Computed values

Ga2BC2 (I4/mmm) by DFT-PBE (remark: doubtful) -> average nearest-neighbor distance 1.700 angstrom, lattice parameter c 10.23 angstrom
beta-Zr2N2S, uniaxially strained by +3% along [1-100], zero transverse strain by DFT (LDA) (remark: without LO-TO splitting) -> highest optical phonon frequency at Γ 643 1/cm
PdNiSi (P3m1) by DFT-PBE -> ρ0 × λ (∥ c) 11.00 10⁻¹⁶ Ω m²
Tl3SbS3 (R3m), +0.75% strain applied along the [11-20] axis by DFT-r2SCAN (remark: without LO-TO splitting) -> highest optical phonon frequency at Γ 323 1/cm; vs experiment: unstrained Tl3SbS3 (R3m): highest zone-centre phonon 326 cm⁻¹ (powder, 77 K, infrared absorption)
AlAg3 (Pm-3m) by DFT-PBE -> lowest zone-center optical phonon frequency (negative if imaginary) 86.51 1/cm
Ge4S5Te3 (Cm) by PET-OMat-S (machine-learned potential) (remark: doubtful: it relaxed to a cell whose proportions differ from the given one's by over 8%) -> formation energy per atom -0.06 eV/atom
TiSnS4 (Pc) by DFT-HSE06 (remark: doubtful: the k-points may have missed a band edge, or a crossing of bands) -> theoretical lowest direct band-gap energy E_dir 0.984 eV
L12 TaIr3, under biaxial strain of +2.25% in the (001) plane by vdW-DF-C09 -> N(E) within ~0.2 eV of EF 0.399 states/eV per atom, Fermi velocity averaged over the Fermi surface 5.877 10⁵ m/s, strain energy 26.09 meV/atom, direction-averaged in-plane stress σip (positive for tension) 12.25 GPa
Pb6W2O10Br3Cl (Amm2), +1% uniaxial strain along [001] by DFT-PBE -> cell volume per atom 20.2 Å3/atom
Ti2IrPtSi4 (Pm) by PET-OMat-S (machine-learned potential) (remark: without LO-TO splitting) -> highest optical phonon frequency at Γ 464 1/cm
WMoO6 (P4cc), at a pressure of 5 GPa by DFT-PBEsol -> cell volume per atom 12.7 Å3/atom
full-Heusler TiCo2Sn by DFT (LDA) (remark: doubtful: the average over energy may be far from the value at the Fermi level itself, and can even change the other way) -> spin polarization P close to the Fermi level -2.52 %
TiN (P6_3/mmc) by DFT-PBEsol -> N(E) within ~0.2 eV of EF 0.352 states/eV per atom
FeNbAs2Cl2 (P-6m2), under biaxial strain of +1% in the (0001) plane by DFT-PBE -> theoretical E_gap 0.00 eV
Hf3TaSe7Te (P3m1), +1.5% strain applied along the [0001] axis by rVV10 -> average transverse strain -0.152 %
CoNi (R-3m) by DFT (LDA) -> net spin moment 1.12 Bohr magnetons per atom; vs experiment: CoNi (Fm-3m): saturation moment per atom 1.2 μB (extrapolated to 0 K and infinite field, magnetic induction)
NbTa2C2Si (P-3m1), in the ZrTa2C2Si lattice by DFT-PBEsol -> N(E) within ~0.2 eV of EF 0.582 states/eV per atom
W3GeSi5 (Cm), +3% uniaxial strain along [010] by DFT-r2SCAN -> longest W–X distance (X = first-shell neighbor) 2.700 angstrom, average transverse strain -0.365 %
CaB2SnO6 (R-3) by PBEsol+D3(BJ) -> theoretical E_gap 3.92 eV
Fe2AsSb (Amm2) by DFT-PBEsol -> cell volume per atom 15.0 Å3/atom
Ga2AlP3 (P3m1), -2% strain applied along the [0001] axis by DFT-PBEsol -> unit cell dimension a 3.869 angstrom, lattice parameter c 9.247 angstrom, crystallographic density Dx 3.593 g/cm³, average nearest-neighbor distance 2.336 angstrom, shortest Al nearest-neighbour distance 2.341 angstrom, longest Al–X distance (X = first-shell neighbor) 2.355 angstrom
MgCdZnO3 (Cm), under biaxial strain of +0.5% in the (001) plane by MACE-MPA-0 (machine-learned potential) -> cell volume per atom 13.8 Å3/atom
SrTaRu2Si2 (P4mm) by DFT (LDA) -> N(E) within ~0.2 eV of EF 0.687 states/eV per atom
CrWN2 (P-6m2) by DFT-PBE (remark: not the ground state) -> net spin moment 0.37 Bohr magnetons per atom